Simulation summary

| Crystal | Space group | System | Method | Remark | Cell volume per atom [A^3/atom] | experimental value |
|---|---|---|---|---|---|---|
| C14H10N2 | P21/c | at 1 GPa | HSE06+D3(BJ) | - | 9 | C14H10N2 (P21/c) at ambient pressure: volume 9.51 Å³/atom (296 K, diffraction) |
| CoPd2Sb8 | P-1 | - | SevenNet-0 (machine-learned potential) | doubtful: it relaxed to a cell whose proportions differ from the given one's by over 8% | 24 | - |
| AuAlGeSe4 | I-4 | - | PET-OMAD-S (machine-learned potential) | - | 24 | - |
| InGa3P3As | R3m | - | PET-OMAD-S (machine-learned potential) | - | 22 | - |
| Ti5Se4 | I4/m | - | PET-OMat-S (machine-learned potential) | - | 18 | - |
| Mo2CrRuN4 | P3m1 | P3m1 order with 9% unlike pairs | DFT-PBEsol | - | 9 | - |
| USb2 (uranium diantimonide) | P4/nmm | - | DFT-r2SCAN | not the ground state | 28 | volume 26.59 Å³/atom (diffraction) |
| C2F3N | P21/c | at 1.5 GPa | r²SCAN+D3(BJ) | - | 13 | - |